Simulation summary

At the HISS level, C6H8N2O2Te [P21/c] shows a calculated band gap of 3.15 eV.
At the GGA-PBEsol level, Hf3TaNi4 [P4/mmm] shows a density of states within about 0.2 eV of the Fermi level of 0.993 states/eV per atom.
At the SevenNet-l3i5 (machine-learned potential) level, IrRhSi2 [P21/m] shows a volume of 14.2 Å³/atom.
At the GGA-PBEsol level, Hf2CBi [P63/mmc] shows a formation energy of -0.67 eV/atom.
At the GGA-PBEsol level, Zr4SiN5 [R-3m] (remark: doubtful) shows a density of states within about 0.2 eV of the Fermi level of 0.363 states/eV per atom.
According to PET-OMat-S (machine-learned potential), HfIr3 [Pm-3m] has a volume of 15.6 Å³/atom. Experimentally, it has a volume of 15.23 Å³/atom (diffraction).
According to DFT-LDA, Ba3Fe2PbO9 [P-3m1] (remark: not the ground state; doubtful: it includes the strain energy of another functional's geometry) has a formation energy of -2.16 eV/atom.
At the PET-MAD-S 1.6 (machine-learned potential) level, In2TaNbO8 [P2] (under biaxial strain of -1.2% in the (010) plane) shows a volume of 11.9 Å³/atom.